Calculated properties

MgIn2GeO6 (R3, No. 146), neutral V_Mg defect, 40-atom cell / HSE06 / calculated widest gap near the Fermi level 2.577 eV / calculated gap between filled and empty levels 0.145 eV / net spin moment of the cell 2 μB / largest spin moment on one atom 0.386 μB
Mg3N2 (Ia-3), F substituting for N (site 1 of 2), 1 in 16 / RS-DDH / calculated widest gap near the Fermi level 1.886 eV / calculated gap between filled and empty levels 1.886 eV; vs lab value: undoped Mg3N2 (Ia-3): band gap = 2.8 eV
NaAgTl2F6 (R3), Si substituting for Tl (6-fold site), 1 in 6 / MS0 / calculated widest gap near the Fermi level 0.912 eV / calculated gap between filled and empty levels 0.388 eV
cadmium bromide, Tl_Cd defect in a sheet, 1 in 12 / HSE12s / calculated widest gap near the Fermi level 2.311 eV / calculated gap between filled and empty levels 0.808 eV / net spin moment of the cell 1 μB / largest spin moment on one atom 0.347 μB
monoclinic sodium hexafluoroferrate, neutral V_F defect (site 1 of 3), 40-atom cell / HISS (remark: doubtful) / calculated widest gap near the Fermi level 1.613 eV
Sb2Se2Te (R3m, No. 160) / PBEsol / calculated widest gap near the Fermi level 0.499 eV / calculated gap between filled and empty levels 0.499 eV
powellite (calcium molybdate), Pt_Mo defect, 1 in 4 / HISS (remark: doubtful) / calculated widest gap near the Fermi level 2.149 eV; vs lab value: undoped CaMoO4 (tetragonal scheelite, I41/a): band gap = 3.79 eV (powder, UV-vis diffuse reflectance)
K2B2S7 (P-1), Ba substituting for K, 1 in 8 / HSE06 / calculated widest gap near the Fermi level 1.618 eV / calculated gap between filled and empty levels 1.618 eV / net spin moment of the cell 1 μB / largest spin moment on one atom 0.247 μB
In2Al2P3As (Cm, No. 8), neutral V_Al defect (next to 1 As and 3 P), 32-atom cell / PBEsol+D3 / calculated widest gap near the Fermi level 0.765 eV / calculated gap between filled and empty levels 0.000 eV
CdSiPAs (I212121) / HSEsol+SOC / calculated widest gap near the Fermi level 1.761 eV / calculated gap between filled and empty levels 1.761 eV
chalcopyrite CdGeP2 (I-42d), Se substituting for P, 1 in 16 / HSE06 / calculated widest gap near the Fermi level 1.224 eV / calculated gap between filled and empty levels 0.000 eV; vs lab value: undoped CdGeP2 (chalcopyrite, I-42d): band gap = 1.8 eV (298 K)
WZ indium phosphide, Bi_In defect, 1 in 24 / evGW0@r²SCAN / calculated widest gap near the Fermi level 0.898 eV / calculated gap between filled and empty levels 0.898 eV; vs lab value: InP (P63mc): band gap = 1.42 eV (nanostructure, 300 K, photoluminescence)
2H delafossite YCuO2, Au_Y defect, 1 in 8 / HSE06 (remark: doubtful) / calculated widest gap near the Fermi level 1.862 eV; vs lab value: undoped YCuO2 (phase not stated): optical gap = 3.5 eV
strontium orthovanadate (R-3m, No. 166), S_O defect (5-fold site), 1 in 32 / PBEsol / calculated widest gap near the Fermi level 3.024 eV / calculated gap between filled and empty levels 3.024 eV; vs lab value: undoped Sr3V2O8 (rhombohedral, R-3m): optical gap = 3.85 eV (fundamental absorption boundary, optical absorption)
PbCl2-type calcium fluoride, Ga_Ca defect, 1 in 8 / GW (G0W0@r²SCAN) (remark: doubtful) / calculated widest gap near the Fermi level 4.036 eV; vs lab value: undoped CaF2 (Fm-3m): band gap = 12.0 eV
monoclinic tungsten trioxide (P21/c, No. 14), La_W defect (site 2 of 2), 1 in 8 / HSE06 / calculated widest gap near the Fermi level 1.847 eV / calculated gap between filled and empty levels 1.847 eV / net spin moment of the cell 1 μB / largest spin moment on one atom 0.577 μB; vs lab value: WO3 (P21/c): band gap = 2.7 eV (n-type)
SrCaO4 (C2, No. 5) / HSE06 (remark: doubtful: the cell isn't fully relaxed) / calculated widest gap near the Fermi level 5.196 eV / calculated gap between filled and empty levels 5.196 eV
Mg2ScBiO6 (R3, No. 146), Sb_Bi defect, 1 in 4 / LC-ωPBE / calculated widest gap near the Fermi level 9.709 eV / calculated gap between filled and empty levels 9.709 eV
K2Cu2GeS4 (P2/c, No. 13), Si_Ge defect, 1 in 4 / ωB97X / calculated widest gap near the Fermi level 7.692 eV / calculated gap between filled and empty levels 7.692 eV; vs lab value: undoped K2Cu2GeS4 (monoclinic): band gap = 2.3 eV (single crystal)
La2YLuO6 (R3) / RS-DDH / calculated widest gap near the Fermi level 6.100 eV / calculated gap between filled and empty levels 6.100 eV
CdSiN2 (I-42d, No. 122), Sb_Si defect, 1 in 8 / HSE06 / calculated widest gap near the Fermi level 2.291 eV / calculated gap between filled and empty levels 0.000 eV
Ga2PAs (Pmc21, No. 26) / GW (G0W0@HSE06) / calculated widest gap near the Fermi level 1.880 eV / calculated gap between filled and empty levels 1.880 eV; vs lab value: Ga2PAs (alloy, F-43m): band gap = 2.0 eV (300 K)
Ba6S5Te (C2/m), neutral Ba vacancy (site 2 of 2), 36-atom cell / HSEsol / calculated widest gap near the Fermi level 2.256 eV / net spin moment of the cell 2 μB / largest spin moment on one atom 0.631 μB
Mo2RuTe4 (P1, No. 1) / M06 / calculated widest gap near the Fermi level 1.355 eV / calculated gap between filled and empty levels 1.355 eV